Simulation summary

| Crystal | Space group | System | Functional | Remark | Result | experiment |
|---|---|---|---|---|---|---|
| TaRu3 | Pm-3m | - | DFT (PBEsol) | - | calculated band gap 0.00 eV | - |
| Cd8PtCu3 | Pm-3m | - | DFT (PBEsol) | - | density of states within about 0.4 eV of the Fermi level 0.398 states/eV per atom; shear modulus (Hill average) 9.28 GPa; Young's modulus (Hill average) 26.78 GPa; highest zone-centre vibration of the computed cell 176.7 cm⁻¹; energy of mixing from PtCd2 and CuCd2 in the Fm-3m structure 7.642 meV/atom; Poisson's ratio (Hill average) 0.442 | - |
| Ca3N2 | P-3m1 | (10-10)-plane biaxial strain: -1.2% | DFT (r2SCAN) | - | energy relative to the unstrained cell 0.774 meV/atom; mean in-plane stress, positive in tension -0.596 GPa | - |
| zinc-blende GaN | F-43m | +1.5% uniaxial strain along [111] | Tersoff (force field) | - | volume 11.5 Å³/atom | unstrained GaN (P63mc): volume 11.52 Å³/atom (diffraction) |
| VFe4AlGe2 | R-3m | on the lattice of VFe4AlSi2 | DFT (LDA) | doubtful: the gap is so narrow that the bands may be crossed or inverted | calculated smallest direct gap 0.089 eV | - |
| Ca4TaSbN6 | C2 | - | r²SCAN+SOC | - | volume 15.7 Å³/atom | - |
| chalcopyrite CuBS2 | - | - | DFT (LDA) | - | volume 13.5 Å³/atom | - |
| PtFe3 | R-3m | - | DFT (PBEsol) | - | volume 12.6 Å³/atom | PtFe3 (Pm-3m): volume 12.97 Å³/atom (diffraction) |
| HfZr2GeC4 | P3m1 | on the lattice of HfZr2SiC4 | DFT (r2SCAN) | - | mean distance to the nearest neighbour 2.093 Å; mean distance from the Ge site to its 4 nearest neighbours 2.064 Å | - |
| AgV3 | Cmmm | - | SevenNet-l3i5 (machine-learned potential) | - | lowest optical phonon at the zone centre (negative if imaginary) 47.36 cm⁻¹ | - |
| ZrSnSe2Te2 | C2/m | - | DFT (PBEsol) | - | volume 28.0 Å³/atom | - |
| InCu4Sc | F-43m | +1.6% uniaxial deformation along [001] | hybrid DFT (HSE06) | - | density of states within about 0.2 eV of the Fermi level 0.072 states/eV per atom; energy relative to the unstrained cell 1.440 meV/atom; uniaxial stress, positive in tension 2.028 GPa | - |